DFT (r2SCAN) run on Sn2Cd3SeTe4 [I4/mmm] finished: density of states within about 0.4 eV of the Fermi level = 0.181 states/eV per atom
LDA+SOC run on FeB [No. 63] finished: density of states within about 0.4 eV of the Fermi level = 0.858 states/eV per atom, largest spin moment on one atom = 1.045 μB, largest orbital moment on one atom, in size = 0.018 μB; vs experiment: FeB (Pnma): ordered moment 1.1 μB (for Fe, 4 K, magnetisation)